Simulation summary

Calculations on MnCo2Ni12 (C2/m, monoclinic) with DFT-PBEsol yield a volume of 10.5 Å³/atom.
With HSE06+D3, we obtain for rhombohedral arsenic telluride (remark: doubtful: two programs disagree under rVV10) a volume of 27.4 Å³/atom. When As2Te3 (C2/m) is measured, the volume is 28.47 Å³/atom (diffraction).